DFT results

Ir₃Ti₂Li₃B (space group R3m); DFT-LDA; net magnetic moment μ 0.00 μ_B/atom
Ga₃V (space group Pm-3n), external pressure of 10 GPa; DFT (PBE) (remark: not the ground state); net magnetic moment μ 0.12 μ_B/atom
MnCoSSe (space group R3m); PBE+rVV10L; net magnetic moment μ 0.27 μ_B/atom
YNi5 (space group P6/mmm), +3% biaxial strain in the (0001) plane, other dimensions held; DFT (PBE); net magnetic moment μ 0.26 μ_B/atom
WCrS6 (space group P4/mmm); DFT (PBE) (remark: doubtful); net magnetic moment μ 0.17 μ_B/atom
NiCuO₄, ultrathin sheet, in-plane strain: +1%, biaxial; r2SCAN meta-GGA; net magnetic moment μ 0.17 μ_B/atom
Fe₂Si (space group P6₃/mmc); DFT (PBEsol); net magnetic moment μ 1.03 μ_B/atom
FeMnB₈ (space group P2/m), uniaxial strain ε = -3% along [001]; DFT (PBEsol); net magnetic moment μ 0.04 μ_B/atom
VCa₃Se₄ (space group Pm-3m); RPBE+U; net magnetic moment μ 0.00 μ_B/atom
Co₃Fe (space group Pm-3m); WC; net magnetic moment μ 1.84 μ_B/atom
Mn₂SrBaO₆ (space group P-6m2), uniaxial strain ε = -1.2% along [1-100]; rSCAN (remark: not the ground state); net magnetic moment μ 0.60 μ_B/atom
CoRu₂ (space group Fmmm); optB86b-vdW; net magnetic moment μ 0.85 μ_B/atom
rock-salt VO, cell parameters taken from VN; HSE06 hybrid DFT; net magnetic moment μ 1.49 μ_B/atom
V₂WHfO₈ (space group Cmmm), spins antiparallel between neighbouring (001) planes; DFT-LDA; net magnetic moment μ 0.00 μ_B/atom
Co5PdNi4 (space group P3m1), -2.25% biaxial strain in the (0001) plane; DFT (PBEsol); net magnetic moment μ 1.09 μ_B/atom
Ga₆GdNa (space group P4/mmm); r2SCAN+D3(BJ); net magnetic moment μ 0.89 μ_B/atom
TaRuO₄ (space group Cmmm); PBE+U; net magnetic moment μ 0.15 μ_B/atom
Tl₃Mn₅O₁₄ (space group P31m); r2SCAN meta-GGA; net magnetic moment μ 0.45 μ_B/atom
CoMoSi (space group F-43m); DFT (PBEsol); net magnetic moment μ 0.19 μ_B/atom
AlFeLa₂O₆ (space group R-3); HSE06 hybrid DFT; net magnetic moment μ 0.30 μ_B/atom
TiCrCN (space group P4/mmm); PW91 (remark: not the ground state); net magnetic moment μ 0.51 μ_B/atom
FeNi (space group Fmmm), uniaxial strain ε = +2% along [100]; DFT (PBE); net magnetic moment μ 1.61 μ_B/atom [measured: unstrained Fe0.5Ni0.5 (alloy, Fm-3m): saturation moment per atom = 1.69 μB (experimental value quoted from Swartzendruber et al.)]
VCo2Ge (space group Fm-3m); DFT (PBE); net magnetic moment μ 0.75 μ_B/atom
MnCdSSe (space group Cm), +3.6% shear, axes [010] and [001]; WC; net magnetic moment μ 0.00 μ_B/atom
Ni₄Pd₈PtCo₃ (space group R3m); DFT (PBE); net magnetic moment μ 0.68 μ_B/atom
Pd₅CoFe₂ (space group P4/mmm), (100)-plane biaxial strain: -1.5%; WC; net magnetic moment μ 1.21 μ_B/atom
MnMoB2 (space group I-4m2), on the lattice of WMoB2; r2SCAN meta-GGA; net magnetic moment μ 0.60 μ_B/atom
BiCr₃Na₂O₈ (space group R-3m); PBE+U; net magnetic moment μ 0.00 μ_B/atom
TaCrS₄, ultrathin sheet; DFT (PBEsol) (remark: not the ground state); net magnetic moment μ 0.44 μ_B/atom
FeSb (space group P6₃/mmc), spins antiparallel between neighbouring (10-10) planes; DFT-LDA; net magnetic moment μ 0.00 μ_B/atom
ReMoTe₄ (space group P-6m2); r2SCAN+rVV10; net magnetic moment μ 0.16 μ_B/atom
post-perovskite IrCaO₃, external pressure of 4 GPa; DFT (PBEsol) (remark: doubtful); net magnetic moment μ 0.11 μ_B/atom [measured: IrCaO3 (Cmcm) at ambient pressure: saturation moment per atom = 0.008 μB (polycrystal, 5 K, SQUID magnetometry)]